First-principles data

crystal; space group; case; observed; functional; result
ordered Mg0.5Zn0.5Br2; -; 2D form; -; HSE03; E_vac − E_CBM 3.12 eV
RbAgO; I4/mmm, #139; -; volume 23.74 Å³/atom (diffraction); GGA-PBE; atomic volume 25.6 Å³/atom
NbWTe4; -; 2D form; -; GGA-PBE; mean density of states in a window of roughly ±0.2 eV centred on EF 0.654 states/eV per atom
LiZnB2; P-6m2, #187; at 6 GPa; -; GGA-PBEsol; mean density of states in a window of roughly ±0.2 eV centred on EF 0.144 states/eV per atom
beta1-trinickel silicide; -; +3.6% biaxial strain in the (111) plane; -; GGA-PBEsol; atomic volume 10.9 Å³/atom
Cd2Hg5Se7; R3m, #160; -; -; Stillinger-Weber (force field); "arithmetic mean of the Voigt and Reuss shear moduli 21.93 GPa; Young's modulus (Voigt–Reuss–Hill average) 57.71 GPa; C11 84.22 GPa; C12 37.47 GPa; C13 34.78 GPa; C33 87.00 GPa"
GaInAsBi; R3m, #160; -; -; PET-MAD-S 1.6 (machine-learned potential); "arithmetic mean of the Voigt and Reuss shear moduli 25.89 GPa; Young's modulus (Voigt–Reuss–Hill average) 65.64 GPa; C11 86.81 GPa; C12 30.82 GPa; C13 23.81 GPa; C33 93.80 GPa"
Nb2Se3; P21/m, #11; -1.2% uniaxial strain along [100]; -; GGA-PBE; "longest Se–X distance (X = first-shell neighbor) 2.956 Å; strain averaged over the two transverse directions 0.291 %"
LaCuOSe; P4/nmm; +1% biaxial strain in the (001) plane; -; PET-OMAD-S (machine-learned potential); "E_strained − E_unstrained 1.563 meV atom⁻¹; average in-plane stress (σxx + σyy)/2 (tensile > 0) 1.468 GPa"
calcite-type gallium borate; -; -1.5% uniaxial strain along [1-100], other dimensions held; -; LDA; direction-averaged hole mass mh (harmonic mean) 1.361 m0
SiO2 (silica); Cmce, #64; -; SiO2 (amorphous, fused quartz fiber): density 2.2 g/cm³; GGA-PBEsol; "a-axis length 9.102 Å; unit cell dimension b 10.22 Å; unit-cell parameter c 9.006 Å; density 1.905 g/cm^3; mean distance to the closest neighbouring atom 1.612 Å; shortest distance between silicon and a neighbouring atom 1.609 Å"
ScAlO3 perovskite; Pnma; +2.4% biaxial strain in the (001) plane; unstrained ScAlO3 (Pnma): volume 9.30 Å³/atom (293 K, diffraction); PET-MAD-S 1.6 (machine-learned potential); atomic volume 9.6 Å³/atom